Formula & Symmetry & Case & Method & Remark & Result & observed \\
\hline
rutile SnO$_{2}$ & - & - & DFT-HSE06 & - & computed smallest direct gap 2.340 eV & band gap = 3.6 eV (300 K, optical) \\
TiNbCu4 & Amm2 & +0.5% biaxial strain in the (001) plane & DFT-r2SCAN & - & a 4.391 Å; cell parameter along the b axis 8.203 Å; unit-cell parameter c 4.511 Å; mass per unit volume 8.074 g/cm^3; average nearest-neighbor distance 2.571 Å; distance from copper to the closest atom in its first coordination shell 2.547 Å & - \\
Sc$_{4}$InN$_{5}$ & I4/mmm & biaxially strained by +1.5% in the (001) plane, cell otherwise fixed & DFT-PBE & doubtful: the gap is so narrow that the bands may be inverted & directionally averaged hole effective mass (harmonic mean) 0.361 mₑ & - \\
ThGeO$_{4}$ & I4$_{1}$/amd & - & DFT-PBEsol & - & ε$_{s}$ 14 & - \\
La3Sn4 & Cmcm & -2.25% uniaxial strain along [010] & MACE-MPA-0 (machine-learned potential) & - & strain energy 3.690 meV atom⁻¹; uniaxial stress σ (positive in tension) -1.713 GPa & - \\
CdZn$_{5}$O$_{6}$ & P3m1 & - & PBE0 & - & computed energy gap 2.4 eV & - \\
rock-salt ZnO & Fm-3m & - & SevenNet-l3i5+D3(BJ) (machine-learned potential) & - & bulk modulus B 179 GPa & bulk modulus = 202.5 GPa (powder, 300 K, high-pressure X-ray diffraction) \\
GaInN$_{2}$ & Cm & - & DFT-PBE & - & average distance from the In site to its 4 nearest neighbors 2.165 Å & - \\
Li$_{2}$Sn$_{5}$ & P4/mbm & - & MS2 & - & computed energy gap 0.0 eV & - \\
RuIr & P$\bar{6}$m2 & -1% equibiaxial strain in (10$\bar{1}$0) & PET-OMat-S (machine-learned potential) & - & atomic volume 14 Å^3/atom & - \\
Mg$_{3}$SeTe$_{2}$ & P3m1 & - & DFT-PBEsol & - & mass per unit volume 3.655 g/cm^3; average nearest-neighbor distance 2.676 Å; a 4.430 Å; average distance from the Mg site to its 4 nearest neighbors 2.718 Å & - \\
CaPbTi$_{2}$O$_{6}$ & Pmm2 & - & DFT-r2SCAN & - & mass per unit volume 5.650 g/cm^3; average nearest-neighbor distance 1.969 Å; a 3.757 Å; cell parameter along the b axis 7.605 Å; unit-cell parameter c 4.516 Å; average distance from the Ti site to its 6 nearest neighbors 2.057 Å & - \\
YSc2In3N6 & P3m1 & - & DFT (LDA) & - & conduction-band effective mass 0.47 mₑ & - \\
Ru$_{7}$Rh$_{3}$ & P3m1 & +2% equibiaxial strain in (10$\bar{1}$0) & DFT-PBEsol & - & atomic volume 14 Å^3/atom & - \\
GaAlO$_{3}$ & Cm & +2.25% equibiaxial strain in (001) & DFT-PBEsol & - & atomic volume 10 Å^3/atom & - \\
MgZnPI & P3m1 & - & DFT (LDA) & - & bulk modulus B 37 GPa & - \\
ScTeCl & - & 2D form, uniaxial strain ε$_{xx}$ = -1%, x ∥ shortest lattice vector & DFT (LDA) & - & conduction-band effective mass 0.90 mₑ & - \\
RuCo$_{2}$NiSi$_{8}$ & Cm & [010], [001] shear strain component = +1.5% & DFT-PBE & - & average nearest-neighbor distance 2.327 Å; distance from nickel to the closest atom in its first coordination shell 2.346 Å; distance from nickel to the furthest atom in its first coordination sphere 2.394 Å & - \\
LiCNS & P6$_{3}$mc & - & DFT-PBEsol & - & Debye temperature (elastic) 238.2 K & - \\
Ti4InAlC2 & P-6m2 & -3% biaxial strain in the (0001) plane & DFT-PBEsol & - & atomic volume 14 Å^3/atom & - \\
Cu$_{3}$MnSb$_{2}$ & P4mm & - & DFT-PBE & - & a 4.038 Å; unit-cell parameter c 6.309 Å; mass per unit volume 7.896 g/cm^3; average nearest-neighbor distance 2.653 Å & - \\
WMoSeTe3 & P3m1 & +1% biaxial strain in the (0001) plane & HSE06@PBE & doubtful: the step to a band edge, which was taken from another method's bands, may not hold here & computed smallest direct gap 1.177 eV & - \\
Janus SnSSe & P3m1 & +1% biaxial strain in the (0001) plane, other dimensions held & r2SCAN+D3(BJ) & - & computed energy gap 1.0 eV & SnSSe (alloy, P-3m1): band gap = 1.59 eV (nanostructure, diffuse reflectance) \\
Al$_{3}$SbAs$_{2}$ & P3m1 & same cell size and shape as Ga$_{3}$SbAs$_{2}$ & DFT-PBE & without LO-TO splitting & highest phonon wavenumber at q = 0 (without LO–TO splitting) 354 cm^-1 & - \\